- Fe<sub>3</sub>Mo<sub>3</sub>Sn<sub>2</sub> [Amm2], under uniaxial strain of +2.4% in the [001] direction: GGA-PBEsol magnetization M 0.87 μ_B/atom
- Cu3Au-type MnPt<sub>3</sub>: GGA-PBE magnetization M 1.07 μ_B/atom [measured: saturation moment per atom 1.03 μB (Cu3Au type, 77 K)]
- ScCoNiO4 [Pmc21]: PBE+U magnetization M 0.57 μ_B/atom
- chromium ditelluride, nanosheet, uniaxially strained by +1.6% along a shortest lattice vector: r²SCAN magnetization M 0.83 μ_B/atom
- Cs<sub>4</sub>Cu<sub>3</sub>F<sub>12</sub>Mn [Im-3m]: PBE+U magnetization M 0.10 μ_B/atom
- Co<sub>3</sub>IrRh<sub>2</sub> [Cm], sheared by +6.75% between the [010] and [001] axes: DFT-LDA magnetization M 0.83 μ_B/atom
- AgCo<sub>2</sub> [I4/mcm]: PW91 magnetization M 1.14 μ_B/atom
- CoOs [Pm-3m], keeping the FeCo lattice: PW91 magnetization M 0.59 μ_B/atom
- Fe2CoNi [P4/mmm], -1% biaxial strain in the (001) plane: GGA-PBE magnetization M 2.02 μ_B/atom
- AlO<sub>3</sub>Ti [R3c]: GGA-PBEsol magnetization M 0.20 μ_B/atom
- Mn3Al [I4/mmm], +1% biaxial strain in the (001) plane: optB86b-vdW magnetization M 0.32 μ_B/atom
- spinel zinc thiochromite, under uniaxial strain of -1.5% in the [001] direction: PBE0 magnetization M 0.86 μ_B/atom [measured: unstrained ZnCr2S4 (Fd-3m): saturation moment per atom 0.8571 μB (single crystal, in a saturating field, 1.5 K, pulsed-field magnetisation)]